Computed values

MgCu<sub>4</sub>Bi in F-43m, no. 216
functional: r2SCAN
formation energy from the elements: 0.01 eV/atom

Tl<sub>4</sub>HgBr<sub>6</sub> in P4/mnc, no. 128
functional: r2SCAN+rVV10
average volume per atom: 31.0 Å³/atom
expt.: volume = 32.29 Å³/atom (diffraction)

Li<sub>2</sub>V<sub>3</sub>WN<sub>6</sub> in C2/m, no. 12
functional: r2SCAN
formation energy from the elements: -1.06 eV/atom

UCdBi2 in P4/mmm
functional: r2SCAN+rVV10
partial DOS of U 6d states at E<sub>F</sub> per eV and U atom: 0.54
partial DOS of U 5f states at E<sub>F</sub> per eV and U atom: 1.44
partial DOS of Cd 4d states at E<sub>F</sub> per eV and Cd atom: 0.006
partial DOS of Bi 6s states at E<sub>F</sub> per eV and Bi atom: 0.015
partial DOS of Bi 6p states at E<sub>F</sub> per eV and Bi atom: 0.43

K3AgMn2Cl8 in P-3m1
functional: r2SCAN+U+rVV10
electric field gradient V<sub>zz</sub> at Ag: -2.24 ×10²¹ V/m²
asymmetry parameter η of the Ag EFG tensor: 0.00
electric field gradient V<sub>zz</sub> at Mn: -4.00 ×10²¹ V/m²
asymmetry parameter η of the Mn EFG tensor: 0.00
absolute value of the nuclear quadrupole coupling constant of manganese: 31.9 MHz
maximum manganese nuclear quadrupole resonance (NQR) frequency: 9.57 MHz

BaSrPtSi in R3m, no. 160
functional: r2SCAN+rVV10
density of electronic states at ε<sub>F</sub>: 0.91 per eV per atom

Mg<sub>2</sub>Au<sub>2</sub>Zn in P4/mbm, no. 127
functional: r2SCAN
average volume per atom: 18.3 Å³/atom

Zr<sub>2</sub>Co<sub>2</sub>Ga in Immm, no. 71
functional: r2SCAN
local magnetic moment on Zr: -0.11 μB
local magnetic moment on Co: 1.03 μB

ZrTaRu2 in Fm-3m
functional: r2SCAN
L*: 76
a* (CIELAB colour): -1
CIELAB b*: -2
CIE 1976 a,b chroma: 3

Sr2Pd3AgGe4 in P-4m2
functional: r2SCAN
σ<sub>abs</sub>/V for a small spherical nanoparticle in water at λ = 400–700 nm: 39 μm²/μm³
σ<sub>abs</sub>/V for a small spherical nanoparticle in water at λ = 700–1350 nm: 4.3 μm²/μm³

Ag<sub>6</sub>TaF<sub>12</sub> in R-3, no. 148
functional: r2SCAN
calculated E<sub>g</sub> (insulating spin channel): 1.80 eV

FeNi<sub>2</sub>Ir in P4/mmm, no. 123
functional: r2SCAN
density of electronic states at ε<sub>F</sub>: 0.53 per eV per atom